rSCAN predicts that cubic molybdenum silicide (MoSi2) (#225) has a N(E_F) of 0.756 states/eV per atom and an average v_F of 4.342 10⁵ m/s.

HSE03 gives CdI2-type MgI2 (under biaxial strain of -1.6% in the (0001) plane) a calculated minimum direct band gap of 4.609 eV.

DFT-LDA predicts that monoclinic zirconium tungsten tantalum silicide (Zr2WTaSi4) (#6) has an average volume per atom of 15.6 A^3/atom.

GGA-PBE gives trigonal AlBN2 (#156) (under biaxial strain of -1.2% in the (0001) plane) (remark: without LO-TO splitting) a highest-frequency Γ mode without LO–TO splitting of 1006 cm⁻¹.

GGA-PBEsol predicts that monoclinic CoNiGeSi (#4) (under uniaxial strain of +2% in the [010] direction) has a largest Ge–ligand distance in the first coordination shell of 2.840 Å and an average transverse strain of -0.661 %.

When unstrained PbS (Fm-3m) is measured, the volume is 25.98 Å³/atom (200 K, diffraction). r2SCAN meta-GGA gives rock-salt PbS (under uniaxial strain of +0.8% in the [001] direction) an average volume per atom of 26.7 A^3/atom.

SevenNet-l3i5 (machine-learned potential) gives trigonal Mg2PBr (#156) (-3.6% (0001) biaxial strain, out-of-plane dimension fixed) a minimum optical phonon frequency ω_min at the Γ point (imaginary modes negative) of 79.80 cm⁻¹.

r²SCAN+D4 gives trigonal Sb2AlP2As (#156) an average DOS within approximately ±0.2 eV of the Fermi level of 0.089 states/eV per atom.